First-principles data

- rhombohedral CaSn$_{2}$Bi$_{2}$ (R$\bar{3}$m, rhombohedral): r2SCAN magnetic moment per atom 0.00 μB/atom
- tetragonal Ag$_{2}$ZrCl$_{6}$ (P4$_{2}$/mnm, tetragonal): r²SCAN+rVV10 theoretical density 3.83 g/cm3, decomposition energy ΔE$_{d}$ (compound minus competing phases) 11 meV/atom, atomisation energy per atom 3.74 eV/atom
- orthorhombic BaCa$_{2}$Ru$_{2}$O$_{7}$ (Cmc2$_{1}$, orthorhombic): r2SCAN mean atomic volume 12.8 Å³/atom
- Ir2CuB (Cmcm), (110) surface: r2SCAN WF 5.19 eV
- CaSO3 (P21/c): r2SCAN heat of formation -2.35 eV/atom; vs measured: CaSO3 (phase not stated): formation enthalpy = -1156 kJ/mol (298 K)
- tetragonal Sr$_{3}$Fe$_{2}$O$_{7}$ (I4/mmm, tetragonal): r²SCAN+U mean atomic volume 12.4 Å³/atom; vs measured: Sr3Fe2O7 (P4/mmm): volume = 12.60 Å³/atom (diffraction)
- orthorhombic CaCdBe(SO$_{4}$)F$_{4}$ (Pmma, orthorhombic): r2SCAN magnetic moment per atom 0.00 μB/atom
- Zn3MoN4 (Pbca): r2SCAN incompressibility 158 GPa
- SrLaPrCo2ThO8 (P4mm): HSE06 mean atomic volume 14.1 Å³/atom
- orthorhombic BaNb$_{2}$O$_{4}$ (Cmm2, orthorhombic): HSE06 with spin-orbit coupling minimum direct gap minus fundamental gap from HSE06 with spin-orbit coupling 0.00 eV, decrease in the HSE06 bandgap on including SOC 0.00 eV
- triclinic MgMo$_{9}$Zn$_{7}$Al$_{18}$Ge (P1, triclinic), ($\bar{2}$21)-oriented surface: r2SCAN surface energy 1.75 J/m2
- trigonal LiCoNi (P$\bar{3}$m1, trigonal): r2SCAN heat of formation 0.09 eV/atom
- monoclinic CaSc$_{4}$In$_{2}$S$_{8}$ (C2/m, monoclinic): r²SCAN+rVV10 mean atomic volume 22.9 Å³/atom
- rhombohedral CuAlP$_{2}$Se$_{6}$ (R3, rhombohedral): r²SCAN+D4 shear modulus of elasticity 19 GPa, Young's modulus E 48 GPa
- hexagonal Fe$_{3}$Sb (P6$_{3}$/mmc, hexagonal): r2SCAN computed bandgap energy 0.00 eV
- monoclinic TbCuTeS (P2$_{1}$/c, monoclinic): HSE06 heat of formation -1.38 eV/atom
- triclinic NdTiSbO$_{6}$ (P$\bar{1}$, triclinic): HSEsol (remark: 4f levels left out) computed bandgap energy 4.53 eV
- tetragonal ordered In$_{0.5}$Ga$_{0.5}$N (P$\bar{4}$m2, tetragonal): HSE06 computed minimum direct band gap 1.08 eV, computed band gap with SOC 1.07 eV; vs measured: In0.5Ga0.5N (alloy, wurtzite, P63mc): band gap = 1.75 eV (film, 295 K, optical absorption)
- monoclinic Ba$_{4}$As$_{2}$Te (Cc, monoclinic), (11$\bar{2}$)-oriented surface: r²SCAN+rVV10 (remark: may be polar) surface energy 0.66 J/m2
- orthorhombic Ni$_{3}$Pt$_{13}$Cu$_{2}$ (Cmmm, orthorhombic): r2SCAN theoretical density 18.46 g/cm3, decomposition energy ΔE$_{d}$ (compound minus competing phases) 16 meV/atom, atomisation energy per atom 5.42 eV/atom, Fermi-level density of states 0.82 per eV per atom
- BaC2S2O6F6 (C2/c): r²SCAN+rVV10 magnetic moment per atom 0.00 μB/atom
- orthorhombic Er$_{2}$RhSi$_{3}$ (Fmmm, orthorhombic): r²SCAN+rVV10 (remark: 4f moments left out) magnetic moment per atom 0.00 μB/atom
- tetragonal NaCuSe (P4/nmm, tetragonal), (001)-oriented surface: the study of adsorption in HSE06 (starting from r²SCAN's structures) E$_{ads}$ of CO (HSE06) -0.09 eV
- tetragonal W$_{3}$MoGe (P4/nmm, tetragonal), (001)-oriented surface: r2SCAN WF 4.54 eV
- orthorhombic SrPrInS$_{4}$ (Pnma, orthorhombic): r²SCAN+rVV10 shear modulus of elasticity 27 GPa, Young's modulus E 72 GPa
- tetragonal V$_{4}$Ru$_{2}$Pt$_{3}$ (I4/mmm, tetragonal): r2SCAN computed bandgap energy 0.00 eV
- LaAcN2 (Pmn21): r²SCAN+rVV10 heat of formation -1.47 eV/atom
- trigonal SrHfTeO$_{6}$ (P312, trigonal): PBE0 magnetic moment per atom 0.00 μB/atom
- orthorhombic W$_{3}$IrB$_{3}$ (Cmcm, orthorhombic): r2SCAN computed bandgap energy 0.00 eV
- orthorhombic Nd$_{5}$RuGe$_{3}$ (Pnma, orthorhombic), without spin polarization: r2SCAN theoretical density 7.37 g/cm3, Fermi-level density of states 0.32 per eV per atom
- trigonal BaSrSF$_{2}$ (P3m1, trigonal): an estimate of Ce³⁺'s light (r²SCAN+U ΔSCF and a learned potential's force constants, scaled to measurement) estimated Ce³⁺ 5d→4f emission energy 3.21 eV
- trigonal CaAu$_{2}$Zr$_{3}$O$_{8}$ (P$\bar{3}$m1, trigonal): r2SCAN heat of formation -2.84 eV/atom